DFT results

- orthorhombic platinum monosilicide: PBEsol ΔH_f -0.7 eV per atom [experiment: formation enthalpy -120 kJ/mol (298.15 K)]
- CdTi2Si in R-3m: RPA@r2SCAN ΔH_f -0.1 eV per atom
- LaPdAlGa in Amm2, 1 + 1 superlattice: r2SCAN ΔH_f -0.8 eV per atom
- ordered NbTiMo0.5W0.5Co in P4mm, no. 99, superlattice with 1/1 periodicity: PET-OMat-S (machine-learned potential) ΔH_f -0.1 eV per atom
- ErIrSi3 in I4mm, no. 107: MACE-MPA-0 (machine-learned potential) ΔH_f -0.8 eV per atom
- ordered Mg0.5Cd0.5Sc2O in R-3m, no. 166, superlattice with 1/1 periodicity: AM05 (remark: doubtful: it includes the strain energy of another functional's geometry) ΔH_f -1.6 eV per atom
- Ta3FeNi in Cmmm, no. 65, superlattice with 1/1 periodicity: PET-OMat-S (machine-learned potential) ΔH_f -0.1 eV per atom
- Ti3Ag3Pt2 in R-3m, no. 166, superlattice with 2/2 periodicity: PBEsol ΔH_f -0.3 eV per atom
- Ga2S2Te in I41md, no. 109: r2SCAN+rVV10 ΔH_f -0.7 eV per atom
- Co2Ni2In2BiSb in Pm, 2 + 2 superlattice: PBEsol ΔH_f 0.0 eV per atom
- BaCaZrPbO6 in Cm, no. 8, superlattice with 1/1 periodicity: r2SCAN+rVV10 (remark: doubtful: it includes the strain energy of another functional's geometry) ΔH_f -2.8 eV per atom
- Ti3Au in P4/mmm: RPA@r2SCAN ΔH_f -0.2 eV per atom
- MgCu2SnSe2S2 in P2, no. 3, superlattice with 1/1 periodicity: MACE-MPA-0 (machine-learned potential) ΔH_f -0.6 eV per atom
- MgTaPt2 in P4/mmm: TPSS ΔH_f -0.7 eV per atom
- L12 VCo3: r2SCAN+rVV10 (remark: doubtful: it includes the strain energy of another functional's geometry) ΔH_f 0.0 eV per atom
- MgTaAu2 in P4/mmm, no. 123: HSE06 (remark: doubtful: it includes the strain energy of another functional's geometry) ΔH_f -0.3 eV per atom
- Au2Ti in Cmcm, no. 63: r2SCAN (remark: doubtful: it includes the strain energy of another functional's geometry) ΔH_f -0.4 eV per atom
- BeCu2SiS4 in Amm2, no. 38: AM05 (remark: doubtful: it includes the strain energy of another functional's geometry) ΔH_f -0.5 eV per atom
- BaMg2Pt in Cmcm, no. 63: r2SCAN (remark: doubtful: it includes the strain energy of another functional's geometry) ΔH_f -0.6 eV per atom
- LiHg2InSe2S2 in C2, no. 5, superlattice with 1/1 periodicity: LDA (remark: doubtful: it includes the strain energy of another functional's geometry) ΔH_f -0.6 eV per atom
- Mn2FeCo in Amm2, no. 38, superlattice with 1/1 periodicity: r2SCAN (remark: doubtful: a missing or small moment may come from starting with too little spin, or none) ΔH_f 0.5 eV per atom
- MgCo2Zn3SnSi in P3m1, 1 + 1 superlattice: AM05 (remark: doubtful: it includes the strain energy of another functional's geometry) ΔH_f -0.1 eV per atom
- Au5Sn in R32: SevenNet-0 (machine-learned potential) (remark: doubtful: it relaxed to a cell whose proportions differ from the given one's by over 8%) ΔH_f -0.1 eV per atom [experiment: formation enthalpy -34.8 kJ/mol (ζ′, hcp)]
- HfMoTa2O8 in P2/m, 1 + 1 superlattice: HSE06+D3(BJ) (remark: doubtful: it includes the strain energy of another functional's geometry) ΔH_f -2.5 eV per atom
- LiLaCu2P2 in P-3m1, no. 164: PET-MAD-S 1.6 (machine-learned potential) ΔH_f -0.9 eV per atom
- chalcopyrite silver indium disulfide: WC (remark: doubtful: it includes the strain energy of another functional's geometry) ΔH_f -0.4 eV per atom
- Rh2PtAl4 in R-3m, no. 166: r2SCAN-L (remark: doubtful: it includes the strain energy of another functional's geometry) ΔH_f -0.9 eV per atom
- BeAl2Te4 in I-4, no. 82: PBEsol ΔH_f -0.4 eV per atom
- HfZrNi4Si4 in Cmme, 2 + 2 superlattice: MACE-MPA-0 (machine-learned potential) ΔH_f -0.8 eV per atom
- SrC2 (strontium acetylide) in C2/m, no. 12: HSE06 ΔH_f 0.0 eV per atom [experiment: SrC2 (tetragonal, I4/mmm): formation enthalpy -0.259 eV/atom (298.15 K)]
- Ti3V3MoFe in R3, no. 146, superlattice with 1/1 periodicity: PBEsol ΔH_f 0.0 eV per atom
- TiNb in Pmmn, no. 59: r2SCAN ΔH_f 0.1 eV per atom